Computed values

1. tetragonal ZnFeMn6N2 in P4/mmm: r2SCAN average volume per atom 12.2 Å^3/atom
2. Ca2Y3Pt4 in P21/c: r2SCAN average volume per atom 23.6 Å^3/atom
3. cubic NpZnF6 in Fm-3m: r2SCAN average volume per atom 18.3 Å^3/atom
4. tetragonal SnPd4SrAs2 in P4/mmm: r2SCAN average volume per atom 19.6 Å^3/atom
5. rhombohedral Cr9Ti4 in R-3m: r2SCAN average volume per atom 13.2 Å^3/atom
6. Pd3PtB2 in Pm: r2SCAN average volume per atom 12.8 Å^3/atom
7. triclinic C22H16N2 in P-1: r2SCAN+rVV10 average volume per atom 9.9 Å^3/atom [lab value: volume = 10.49 Å³/atom (173 K, diffraction)]
8. avicennite (Tl2O3): r2SCAN average volume per atom 14.9 Å^3/atom [lab value: volume = 14.65 Å³/atom (diffraction)]